| crystal | symmetry | case | method | remark | result | measured |
|---|---|---|---|---|---|---|
| tungsten disulfide (WS2) | - | nanosheet | DFT-PBE | doubtful | work function 5.6 eV | - |
| SrCdAsBr | Pmm2 | - | PBE+D3(BJ) | - | computed E_gap 0.0 eV | - |
| GeBi2S2Te2 | - | sheet | rSCAN | doubtful | EA 5.1 eV | - |
| GeSi2O6 | C2 | -2.4% uniaxial strain along [001], other dimensions held | GLLB-SC | - | computed E_gap 7.9 eV | - |
| W3TaO8 | P2/m | - | PET-OMAD-S (machine-learned potential) | - | frequency of the lowest Γ-point optical mode (negative values denote imaginary frequencies) 88.91 cm⁻¹ | - |
| Cu3Sn | Pmmn | -1.6% biaxial strain in the (001) plane | DFT-PBE | - | atomic volume 15 A^3/atom | unstrained Cu3Sn (Pmmn): volume = 14.05 Å³/atom (diffraction) |
| beta-cuprous aluminate | - | +1% biaxial strain in the (010) plane | rigid-ion Morse (force field) | doubtful: it relaxed to a cell whose proportions differ from the given one's by over 8% | strain energy per atom 1.094 meV per atom; ⟨σ∥⟩ (tension positive) 1.962 GPa | - |
| dhcp palladium | - | +3% biaxial strain in the (0001) plane, other dimensions held | DFT-PBE | - | average DOS within approximately ±0.2 eV of the Fermi level 2.411 states/eV per atom; avg. Fermi velocity vF 2.022 10⁵ m/s; strain energy per atom 29.46 meV per atom; ⟨σ∥⟩ (tension positive) 9.196 GPa | - |
| LiPtGa2 | Fm-3m | - | DFT-PBEsol | - | mass per unit volume 10.08 g/cm^3; avg. NN distance rNN 2.634 Å; cell length a 6.083 Å; mean Pt-site bond distance (CN = 8) 2.634 Å | a = 6.055 Å (diffraction) |
| Pd4GeSi3 | Pm | +2.4% biaxial strain in the (001) plane | LAK | - | computed E_gap 0.0 eV | - |
| Al2AsSb | P-4m2 | - | revPBE | doubtful | total (electronic + ionic) dielectric constant 13 | - |
| D03 Fe3Ga | - | - | DFT-r2SCAN | - | average DOS within approximately ±0.2 eV of the Fermi level 0.933 states/eV per atom; avg. Fermi velocity vF 2.974 10⁵ m/s; spin polarisation in the vicinity of the Fermi level -63.94 %; largest single-site spin moment (m_max) 2.557 μB | ordered moment = 2.5 μB (for Fe) |
| 2H-copper scandium oxide | P63/mmc | - | AM05 | - | atomic volume 13 A^3/atom | volume = 12.74 Å³/atom (290 K, diffraction) |
| InAlSb2 | P3m1 | +1.8% shear strain between [11-20] and [0001] | DFT-PBEsol | - | computed minimum direct energy gap 0.393 eV | - |
| Fe2CoPt | R3m | - | DFT-PBE | - | ΔEf 0.0 eV per atom | - |
| Hg2SeTe | R3m | - | DFT-PBE | - | cell length a 4.571 Å; unit cell dimension c 22.35 Å; mass per unit volume 7.486 g/cm^3; avg. NN distance rNN 2.754 Å; minimum first-shell distance around Se 2.705 Å; distance from selenium to the furthest atom in its first coordination sphere 2.768 Å | - |
| Si3C | R3m | -2% uniaxial strain along [0001] | DFT-PBE | - | average DOS within approximately ±0.2 eV of the Fermi level 0.170 states/eV per atom; avg. Fermi velocity vF 5.882 10⁵ m/s; uniaxial tensile stress (negative in compression) -5.277 GPa | - |
| HfTiO4 | P-4m2 | - | DFT-PBEsol | without LO-TO splitting | highest phonon wavenumber at q = 0 (without LO–TO splitting) 701 cm⁻¹ | - |
| rock-salt niobium monocarbide | - | at 1.5 GPa | DFT-PBEsol | - | cell length a 4.436 Å; mass per unit volume 7.983 g/cm^3; avg. NN distance rNN 2.218 Å; minimum first-shell distance around C 2.218 Å; distance from carbon to the furthest atom in its first coordination sphere 2.218 Å; (V − V0)/V0 -0.459 % | NbC (B1 (rock salt), Fm-3m) at ambient pressure: density = 7.78 g/cm³; NbC (face centered cubic, Fm-3m) at ambient pressure: a = 4.47 Å |
| TiSi2C3 | P3m1 | - | rVV10 | - | ΔEf 0.4 eV per atom | - |
| BST50 (BaSrTi2O6) | Fm-3m | +1% uniaxial strain along [110] | DFT-r2SCAN | - | strain energy per atom 1.056 meV per atom; uniaxial tensile stress (negative in compression) 2.945 GPa | - |
| RuIrO4 | Cmmm | -2.4% biaxial strain in the (010) plane | DFT-PBEsol | - | average DOS within approximately ±0.2 eV of the Fermi level 0.454 states/eV per atom; strain energy per atom 29.79 meV per atom; ⟨σ∥⟩ (tension positive) -19.67 GPa | - |
| Ga3AlAs4 | Amm2 | -4.5% uniaxial strain along [001], other dimensions held | PET-OMat-S+D3(BJ) (machine-learned potential) | - | strain energy per atom 15.06 meV per atom; uniaxial tensile stress (negative in compression) -4.715 GPa | - |
| Ga3PAs2 | I-4m2 | - | DFT-PBE | - | bulk modulus B 68 GPa | - |